Simulation summary

Q: What does r²SCAN+U ΔSCF, scaled to measurement give for ZrLu2O5 (Cmcm)?
A: The estimated position of the lowest-energy 4f–5d absorption of trivalent cerium is 3.06 eV.

Task: estimate the r²SCAN+U ΔSCF, scaled to measurement result for KNa2GdBr6 (P21).
Answer: estimated position of the lowest-energy 4f–5d absorption of trivalent cerium 3.50 eV

Q: What does r²SCAN+U ΔSCF, scaled to measurement give for HfMgLa2O6 (R-3)?
A: The estimated position of the lowest-energy 4f–5d absorption of trivalent cerium is 3.72 eV.

Task: estimate the PBEsol ΔSCF, scaled to measurement result for Ga6Sr5O14 (P21/c).
Answer: estimated position of the lowest-energy 4f–5d absorption of trivalent cerium 3.29 eV

Task: estimate the r²SCAN+U ΔSCF, scaled to measurement result for Lu2Si2O7 (P43212).
Answer: estimated position of the lowest-energy 4f–5d absorption of trivalent cerium 3.54 eV

Task: estimate the r²SCAN+U ΔSCF, scaled to measurement result for SrN3Cl (P21/m).
Answer: estimated position of the lowest-energy 4f–5d absorption of trivalent cerium 4.09 eV

Task: estimate the r²SCAN+U ΔSCF, scaled to measurement result for gadolinium oxyorthosilicate (P21/c).
Answer: estimated position of the lowest-energy 4f–5d absorption of trivalent cerium 3.24 eV

Task: estimate the r²SCAN+U ΔSCF, scaled to measurement result for HfBa4O6 (R-3c) (site: Ba1).
Answer: estimated position of the lowest-energy 4f–5d absorption of trivalent cerium 2.27 eV

Task: estimate the r²SCAN+U ΔSCF, scaled to measurement result for Ba2GaHP4O14 (P-1).
Answer: estimated position of the lowest-energy 4f–5d absorption of trivalent cerium 4.38 eV